{"formula": "PtSe2", "case": "2D sheet", "xc": "MACE-MPA-0 (machine-learned potential)", "remark": "doubtful: it includes the strain energy of another functional's geometry", "E_f [eV per atom]": -0.4}
{"formula": "HfSnO4", "sg": "P21/c", "xc": "SevenNet-0 (machine-learned potential)", "E_f [eV per atom]": -2.6}
{"formula": "InGaSb2", "sg": "P3m1", "case": "3 + 3 superlattice", "xc": "PET-OMat-S (machine-learned potential)", "E_f [eV per atom]": -0.1}
{"formula": "CdTiCSe", "sg": "Pmm2", "xc": "LDA", "E_f [eV per atom]": -0.1}
{"formula": "GeC", "case": "sheet", "xc": "PET-OMAD-S (machine-learned potential)", "remark": "doubtful: it includes the strain energy of another functional's geometry", "E_f [eV per atom]": 0.9}
{"formula": "Ti2CuRuNi2Al2", "sg": "P4mm", "case": "(1,1) superlattice", "xc": "PBE", "E_f [eV per atom]": -0.5}
{"formula": "TiTaSi4", "sg": "F222", "xc": "PET-OMAD-S (machine-learned potential)", "E_f [eV per atom]": -0.6}
{"formula": "full-Heusler Co2FeGe", "xc": "PET-OMat-S (machine-learned potential)", "E_f [eV per atom]": -0.2, "observed": "formation enthalpy -46 kJ/mol (give or take 0.022, at 298 K, by direct synthesis calorimetry)"}
{"formula": "NiCuAl2", "sg": "P4/mmm", "xc": "PET-OMat-S (machine-learned potential)", "E_f [eV per atom]": -0.4}
{"formula": "NbMoSe4", "sg": "Cm", "xc": "optB88-vdW", "E_f [eV per atom]": -0.8}
{"formula": "TiGeSi", "sg": "F222", "xc": "optB88-vdW", "remark": "doubtful: it includes the strain energy of another functional's geometry", "E_f [eV per atom]": -0.4}
{"formula": "SnGeSeS", "sg": "Cm", "case": "(2,2) superlattice", "xc": "PBEsol", "E_f [eV per atom]": -0.3}
{"formula": "TaNb2C3", "sg": "Cm", "xc": "MACE-MPA-0 (machine-learned potential)", "E_f [eV per atom]": -0.2}
{"formula": "CeCu2SiGe", "sg": "I4mm", "xc": "SevenNet-l3i5 (machine-learned potential)", "E_f [eV per atom]": -0.5}
{"formula": "Sc2TaVAl2As2", "sg": "Pm", "case": "(1,1) superlattice", "xc": "optB86b-vdW", "remark": "doubtful: it includes the strain energy of another functional's geometry", "E_f [eV per atom]": -0.4}
{"formula": "WTe2", "case": "sheet", "xc": "PBEsol", "remark": "doubtful: it includes the strain energy of another functional's geometry", "E_f [eV per atom]": -0.1}